Simulation summary

Ag2TaNbO6 (space group R3, #146) (-1% biaxial strain in the (0001) plane) was studied in MACE-MPA-0 (machine-learned potential), where its average volume per atom equals 12.5 Å3/atom. Within PBE+D3(BJ), HfZrSSe3 (space group P3m1, #156) (-0.75% biaxial strain in the (0001) plane) is found to have an average volume per atom of 23.3 Å3/atom. Within rev-vdW-DF2, 3R-molybdenum disulfide (-1.5% biaxial strain in the (0001) plane) is found to have an average volume per atom of 17.5 Å3/atom. Experiment gives unstrained MoS2 (R3m) a volume of 17.73 Å³/atom (diffraction). Within PBEsol, Cd3SbAs (space group Cmme, #67) is found to have an average volume per atom of 27.4 Å3/atom. CoZnO2 (space group P-4m2, #115) was studied in PBEsol, where its formation energy equals -1.00 eV atom⁻¹. Within r²SCAN, Li2CdGeSe4 (space group I-42m) is found to have a lowest optical phonon frequency at Γ (imaginary shown as negative) of 56.50 cm⁻¹. TiNi15Al4 (space group P4/mmm) (+1.5% biaxial strain in the (110) plane, other dimensions held) was studied in PET-OMat-S (machine-learned potential), where its strain energy per atom equals 6.606 meV per atom and its average in-plane normal stress (+ tensile, − compressive) equals 6.083 GPa. aluminum nitride (at 2.5 GPa) was studied in MEAM (force field), where its average volume per atom equals 10.3 Å3/atom. As measured, AlN (P63mc) at ambient pressure has a volume of 10.43 Å³/atom (diffraction). Within SevenNet-l3i5 (machine-learned potential), potassium cobalt fluoride (space group P4/mmm, #123) (-3% uniaxial strain along [100]) is found to have an average volume per atom of 13.5 Å3/atom. Experimentally, unstrained KCoF3 (Pm-3m) has a volume of 13.49 Å³/atom (diffraction). GeSiN2O (space group Cm) was studied in PBE0, where its computed E_g equals 6.09 eV. ordered Sc0.5Al0.5N (space group P4/mmm, #123) was studied in PW91, where its computed minimum direct band gap equals 0.758 eV. ordered InP0.5Sb0.5 (space group R3m, #160) (at 8 GPa) was studied in optB88-vdW, where its computed E_g equals 0.00 eV. 2H-tungsten diselenide (space group P63/mmc, #194) (-1% biaxial strain in the (0001) plane) was studied in LDA, where its effective mass of electrons equals 0.40 m₀. Within SevenNet-0 (machine-learned potential), CoAg2 (space group Fm-3m, #225) is found to have a lowest optical phonon frequency at Γ (imaginary shown as negative) of 107.8 cm⁻¹. Within TPSS, AgAu3O2 (space group R-3m, #166) (+1.5% biaxial strain in the (0001) plane, other dimensions held) is found to have an orientationally averaged effective hole mass (harmonic average) of 0.375 m₀, a strain energy per atom of 2.990 meV per atom and an average in-plane normal stress (+ tensile, − compressive) of 1.965 GPa. Within PBEsol, rock-salt InN (space group Fm-3m) (on the lattice of ZrN) is found to have a polycrystalline Poisson's ratio ν (Hill average) of 0.275, a longitudinal wave velocity of the polycrystalline aggregate of 6.688 km s⁻¹, a polycrystalline shear wave velocity of 3.723 km s⁻¹ and a Debye temperature from elastic wave velocities of 542.1 K. Experiment gives unstrained InN (wurtzite, P63mc) a Debye temperature of 660 K (calorimetric, calorimetry). SrMgCl4 (space group Cmc21, #36) was studied in r2SCAN+D4 (remark: doubtful), where its orientationally averaged effective hole mass (harmonic average) equals 2.645 m₀. FeCoNi (space group P3m1, #156) (-1% uniaxial strain along [0001]) was studied in MACE-MPA-0 (machine-learned potential), where its strain energy per atom equals 0.948 meV per atom and its σ_uniaxial (tensile > 0) equals -2.692 GPa. Within PBE, chalcopyrite CuAlS2 (space group I-42d) (+2% uniaxial strain along [100]) is found to have a computed minimum direct band gap of 1.642 eV. In experiments on unstrained CuAlS2 (chalcopyrite, I-42d), the band gap is 3.5 eV (direct). Within PET-MAD-S 1.6 (machine-learned potential), VWC2 (space group P-6m2, #187) (remark: without LO-TO splitting) is found to have a highest phonon wavenumber at q = 0 (without LO–TO splitting) of 723 cm⁻¹. Within HSE06, Sn4SSeTe2 (space group Pm, #6) (+1.6% biaxial strain in the (001) plane) is found to have a computed E_g of 0.91 eV. AlSn (space group Pm-3m, #221) was studied in SevenNet-0 (machine-learned potential), where its average volume per atom equals 22.8 Å3/atom. PZT 50/50 (space group P4mm, #99) (-3% biaxial strain in the (001) plane, other dimensions held) was studied in HSE06, where its computed minimum direct band gap equals 3.467 eV. Within PBE, Ge2BiSbTeSe4 (space group Cm, #8) (-2.4% biaxial strain in the (100) plane) (remark: doubtful) is found to have a strain energy per atom of 8.647 meV per atom.